Computed values

PET-MAD-S 1.6+D3(BJ) (machine-learned potential) gives body-centered tetragonal ZnO a volume of 12.2 Å³/atom. Experimentally, ZnO (P63mc) has a volume of 11.90 Å³/atom (293 K, diffraction). MS2 gives In3PAs2 (space group P3m1, #156) a volume of 27.3 Å³/atom. GGA-PBEsol gives LuCuS2 (space group P3m1, #156) a volume of 18.8 Å³/atom. In experiments on LuCuS2 (Pnma), the volume is 20.06 Å³/atom (diffraction). GGA-PBEsol predicts that ZnGaAl (space group P4mm) has a volume of 16.9 Å³/atom. PBE+D3(BJ) predicts that Sn2GeSiO8 (space group Cmm2, #35) (-3% uniaxial strain parallel to [001]) has a volume of 10.5 Å³/atom. PET-OMat-S (machine-learned potential) gives ordered Cd0.5Zn0.5Se (space group P63mc, #186) a volume of 26.7 Å³/atom. GGA-PBEsol gives Ba3ZrSn2O9 (space group P-3m1) a volume of 14.2 Å³/atom. PBEsol+D3(BJ) predicts that ordered In0.5Al1.5O3 (space group R3, #146) (biaxial ε_∥ = -2%, (0001) plane) has a volume of 9.1 Å³/atom. GGA-PBEsol gives CdCuSSe (space group Pmm2, #25) a volume of 22.0 Å³/atom. MACE-MPA-0 (machine-learned potential) gives RuNi3GeSi3 (space group Pm, #6) a volume of 13.0 Å³/atom. r2SCAN meta-GGA gives δ-WN (space group P-6m2) a volume of 10.2 Å³/atom. As measured, it has a volume of 10.23 Å³/atom (diffraction). GGA-PBE predicts that TiWO5 (space group Pmm2, #25) (+1.6% uniaxial strain parallel to [010]) has a volume of 13.6 Å³/atom.